First-principles data

trigonal Co8RhRu (P3m1, trigonal) was studied in MACE-MPA-0 (machine-learned potential), where its atomic volume equals 11.7 Å3/atom.
cubic N2Zr (Fm-3m, cubic) (P = 6 GPa) was studied in DFT (PBEsol), where its atomic volume equals 11.2 Å3/atom.
Within SevenNet-0 (machine-learned potential), willemite-II Si3N4 (I-43d) (+1% uniaxial strain along [001]) is found to have an atomic volume of 9.8 Å3/atom. Experimentally, unstrained Si3N4 (P63/m) has a volume of 10.39 Å³/atom (150 K, diffraction).
rhombohedral AlLa2O6Y (R-3, rhombohedral) was studied in SevenNet-0+D3(BJ) (machine-learned potential), where its atomic volume equals 13.1 Å3/atom.
Within PBE+D3(BJ), hexagonal ReS2Te2Ti (P-6m2, hexagonal) is found to have an atomic volume of 21.1 Å3/atom.
ZrTiSe4 (I-4m2) was studied in GFN1-xTB (tight binding), where its atomic volume equals 23.3 Å3/atom. As measured, ZrTiSe4 (P2/m) has a volume of 23.13 Å³/atom (diffraction).
hexagonal C3HfV4 (P6_3/mmc, hexagonal) (P = 7.5 GPa) was studied in GFN1-xTB (tight binding) (remark: doubtful: it relaxed to a cell whose proportions differ from the given one's by over 8%), where its atomic volume equals 10.4 Å3/atom.
Within PBE+D3(BJ), monoclinic BiCdClO2 (P2_1/m, monoclinic) (-0.5% strain applied along the [001] axis) is found to have an atomic volume of 19.1 Å3/atom. Measurements on unstrained BiCdClO2 (P21/m) find a volume of 18.65 Å³/atom (293 K, diffraction).
ZrGeSi2O8 (P3) was studied in rigid-ion Morse (force field), where its atomic volume equals 20.3 Å3/atom.
tetragonal Li2Pb5 (P4/mbm, tetragonal) was studied in DFT (PBEsol), where its atomic volume equals 26.1 Å3/atom.
Within PET-OMAD-S (machine-learned potential), Zn2GaAl3 (Pmmm) (at 3 GPa) is found to have an atomic volume of 17.3 Å3/atom.
orthorhombic Br3CsPb (biaxial ε_∥ = -2.4%, (001) plane) was studied in DFT (PBEsol), where its atomic volume equals 35.6 Å3/atom. When unstrained Br3CsPb (Pnma) is measured, the volume is 39.66 Å³/atom (293 K, diffraction).
B2 MnPd (Pm-3m, cubic) was studied in DFT (PBE), where its atomic volume equals 15.0 Å3/atom. Measurements on it find a volume of 15.63 Å³/atom (diffraction).
TaGeC2 (P3m1) (P3m1 order with 38% unlike pairs) was studied in r2SCAN meta-GGA, where its atomic volume equals 13.1 Å3/atom.
Within DFT (PBEsol), RhTe2 (Pnnm) is found to have an atomic volume of 23.4 Å3/atom. As measured, RhTe2 (Pa-3) has a volume of 22.27 Å³/atom (diffraction).
monoclinic ordered Zr0.25Ti0.75Si0.75Ge0.25 (Pm, monoclinic) (biaxial ε_∥ = -2.25%, (001) plane) was studied in DFT (PBE), where its atomic volume equals 15.6 Å3/atom.
hexagonal BIn3Mn5 (P6_3/mcm, hexagonal) was studied in DFT (PBE), where its atomic volume equals 15.6 Å3/atom.
Within GFN1-xTB (tight binding), hcp Sn is found to have an atomic volume of 20.0 Å3/atom. As measured, Sn (I41/amd) has a volume of 27.05 Å³/atom (diffraction).
rock-salt VC (Fm-3m) was studied in DFT-LDA, where its atomic volume equals 8.6 Å3/atom. In the lab, VC (Fm-3m) shows a volume of 9.14 Å³/atom (diffraction).
RhCo (P3m1) was studied in DFT (PBE) (remark: not the ground state), where its atomic volume equals 12.7 Å3/atom.
Within DFT (PBEsol), orthorhombic MnPd2 (Pnma, orthorhombic) (+1% strain applied along the [001] axis) is found to have an atomic volume of 14.3 Å3/atom.
Within DFT (PBEsol), γ-SnF2 (P41212) (-1% biaxial strain in the (001) plane) is found to have an atomic volume of 17.1 Å3/atom. When unstrained SnF2 (P212121) is measured, the volume is 18.11 Å³/atom (diffraction).
Within MACE-MPA-0 (machine-learned potential), rhombohedral Au3Mg2Zn (R-3m, rhombohedral) is found to have an atomic volume of 18.7 Å3/atom.
orthorhombic ordered Si0.5Ge0.25Sn0.25 (Pmm2, orthorhombic) (biaxial ε_∥ = +3%, (001) plane) was studied in PET-MAD-S 1.6 (machine-learned potential), where its atomic volume equals 24.9 Å3/atom.
tetragonal CGePb2 (P-4m2, tetragonal) was studied in PET-OMat-S (machine-learned potential), where its atomic volume equals 26.0 Å3/atom.
CdZnGa4O8 (F-43m) (at 5 GPa) was studied in DFT (PBEsol), where its atomic volume equals 10.7 Å3/atom.
Within PET-MAD-S 1.6 (machine-learned potential), InGa2N3 (P63mc) (-0.5% biaxial strain in the (0001) plane) is found to have an atomic volume of 12.6 Å3/atom.
orthorhombic Al3Ni5 (Cmmm, orthorhombic) was studied in PET-OMat-S (machine-learned potential), where its atomic volume equals 11.6 Å3/atom.
Within DFT (PBE), orthorhombic Co5Rh2Ru2Ta3 (Pmm2, orthorhombic) (biaxial ε_∥ = -1.5%, (001) plane) is found to have an atomic volume of 13.1 Å3/atom.
Within rSCAN, cubic Cl3CsTl (Fm-3m, cubic) (+2% strain applied along the [110] axis) is found to have an atomic volume of 34.8 Å3/atom.
trigonal ordered Mg0.5Zn0.5S (P3m1, trigonal) was studied in DFT (PBEsol), where its atomic volume equals 20.9 Å3/atom.
Within PET-MAD-S 1.6 (machine-learned potential), rhombohedral GaO4TlZn (R3m, rhombohedral) (P = 1.5 GPa) is found to have an atomic volume of 12.1 Å3/atom.